How well do first-principles methods describe Li2AgBi (F-43m)?

### Volume
| source | value | notes |
|---|---|---|
| PET-OMat-S (machine-learned potential) | 20.07 Å³/atom | calculated |
| MACE-MPA-0 (machine-learned potential) | 19.88 Å³/atom | calculated |
| AM05 | 19.47 Å³/atom | calculated |
| DFT (PBE) | 19.96 Å³/atom | calculated |
| r²SCAN+rVV10 | 19.26 Å³/atom | calculated |
| hybrid DFT (HSE06) | 19.58 Å³/atom | calculated |
| DFT (r2SCAN) | 19.58 Å³/atom | calculated |
| r²SCAN+SOC | 19.64 Å³/atom | calculated |
| DFT (PBEsol) | 19 Å³/atom | calculated |
| PET-OMAD-S (machine-learned potential) | 18.98 Å³/atom | calculated |
| expt. | 19.10 Å³/atom | diffraction |

### Lattice constant a
| source | value | notes |
|---|---|---|
| DFT (r2SCAN) | 6.792 Å | calculated |
| expt. | 6.736 Å | diffraction |